## V (Im-3m)
LAK results
lattice parameter a: 3.076 Å
experiment: a = 3.024 Å (298 K, X-ray diffraction)

## Zn2CaP2 (P-3m1)
AM05 results
lattice parameter a: 3.986 Å
lattice parameter c: 6.723 Å
experiment: a = 4.038, c = 6.836 Å (diffraction)

## monoclinic CrPbO4
PBE0 results
lattice parameter a: 6.838 Å
lattice constant b: 7.502 Å
lattice parameter c: 8.823 Å
unit-cell angle β: 126.57 deg
experiment: b = 7.438 Å (single crystal, single-crystal X-ray diffraction, on the paper's own axes)

## La3S4 (I-43d)
B3LYP results
lattice parameter a: 8.874 Å
experiment: a = 8.73 Å (diffraction)